Calculated properties

## BaSiN2O8 (space group C2/m, monoclinic)
BEEF-vdW results
remark: doubtful
direction-averaged hole mass m_h (harmonic mean): 2.191 m_0

## inverse spinel Mg2TiO4 (space group Imma), +3% biaxial strain in the (001) plane
vdW-DF-cx results
conduction-band effective mass: 1.65 m_0

## CdLi2SiSe4 (space group I-42m, tetragonal)
M05 results
calculated E_g^dir: 3.956 eV

## Sn3FeMn2 (space group Cmmm, orthorhombic)
HSE06 results
magnetic moment per atom: 1.70 Bohr magnetons per atom

## TaGaSrO5 (space group C2/c, monoclinic), ε_[010] = +1.5%, uniaxial
HSE06 results
calculated E_g^dir: 5.233 eV
strain energy: 1.955 meV atom⁻¹
uniaxial stress σ (positive in tension): 3.214 GPa

## HgAg2Br2I2 (space group P1, triclinic)
GFN1-xTB (tight binding) results
direction-averaged hole mass m_h (harmonic mean): 0.977 m_0
Voigt–Reuss–Hill shear modulus: 5.77 GPa
Young's modulus (Voigt–Reuss–Hill average): 14.94 GPa
Poisson's ratio (Hill): 0.293
polycrystalline longitudinal sound velocity: 1.883 km/s

## Ag5Se2Cl (space group C2/m, monoclinic)
GGA-PBEsol results
remark: doubtful: it relaxed to a cell whose proportions differ from the given one's by over 8%
calculated E_g^dir: 1.030 eV

## ordered Cd0.25Hg0.75S (space group Amm2, orthorhombic)
PET-OMAD-S (machine-learned potential) results
volume per atom: 25.2 Å^3/atom

## C20H8Br2Mn2O8S2 (space group P-1, triclinic)
r2SCAN+rVV10 results
remark: doubtful
direction-averaged hole mass m_h (harmonic mean): 4.376 m_0

## kotulskite (PdTe) (space group P63/mmc)
r²SCAN results
volume per atom: 21.7 Å^3/atom
measured: volume 21.17 Å³/atom (diffraction)

## AuAgIr4Y6 (space group I4/mmm, tetragonal)
GAM results
volume per atom: 22.0 Å^3/atom

## carbon dioxide (space group P42/mnm, tetragonal), at 2 GPa
r2SCAN+D3(BJ) results
remark: without LO-TO splitting
highest phonon wavenumber at q = 0 (without LO–TO splitting): 2375 cm⁻¹
measured: CO2 (alpha-CO2 (cubic), Pa-3): highest zone-centre phonon 2344 cm⁻¹ (film, 65 K, infrared transmission spectroscopy)

## CoIr2Fe (space group Pmmn, orthorhombic), under biaxial strain of +2% in the (001) plane
r²SCAN results
magnetic moment per atom: 1.06 Bohr magnetons per atom

## PdSn4 (space group Ccce), +1% uniaxial strain along [100]
r²SCAN results
remark: doubtful
mean density of states in a window of roughly ±0.2 eV centred on E_F: 0.381 states/eV per atom

## NiCo6Ag (space group P4/mmm)
PBEsol+DMFT results
largest local d moment surviving at long times in the paramagnet: 1.470 Bohr magnetons
max. instantaneous d moment: 1.817 Bohr magnetons
quasiparticle mass enhancement factor m*/m_b: 3.878

## RbKP6 (space group I422)
r²SCAN results
volume per atom: 32.5 Å^3/atom

## Sn2Ir (space group Fm-3m, cubic), +1.5% (110) biaxial strain, out-of-plane dimension fixed
HSE06 results
mean density of states in a window of roughly ±0.2 eV centred on E_F: 0.364 states/eV per atom
mean Fermi velocity ⟨v_F⟩: 8.694 10⁵ m/s

## Co3RuAg6Cu6 (space group Pm)
PBEsol+DMFT results
largest local d moment surviving at long times in the paramagnet: 1.425 Bohr magnetons
max. instantaneous d moment: 1.802 Bohr magnetons
quasiparticle mass enhancement factor m*/m_b: 3.433

## Y8S3 (space group R-3m, rhombohedral)
GGA-PBEsol results
mean density of states in a window of roughly ±0.4 eV centred on E_F: 1.016 states/eV per atom

## SrAgAl3Ga3 (space group P4mm), -1% biaxial strain in the (100) plane
HSE06 results
remark: doubtful
mean density of states in a window of roughly ±0.2 eV centred on E_F: 0.234 states/eV per atom

## Ir7Zn (space group Fm-3m)
GFN1-xTB (tight binding) results
compression modulus: 193 GPa

## C2H2N6O4 (space group P21/c, monoclinic), at 2 GPa
HSE06+D3(BJ) results
remark: without LO-TO splitting
highest phonon wavenumber at q = 0 (without LO–TO splitting): 3231 cm⁻¹

## MoZnN2 (space group P-6m2, hexagonal)
LDA results
remark: doubtful: it includes the strain energy of another functional's geometry
total energy with respect to the P63/mmc-ordered phase: 321.6 meV atom⁻¹

## AlCuRbF6 (space group P312, trigonal)
PBEsol+DMFT results
largest local d moment surviving at long times in the paramagnet: 0.961 Bohr magnetons
max. instantaneous d moment: 0.980 Bohr magnetons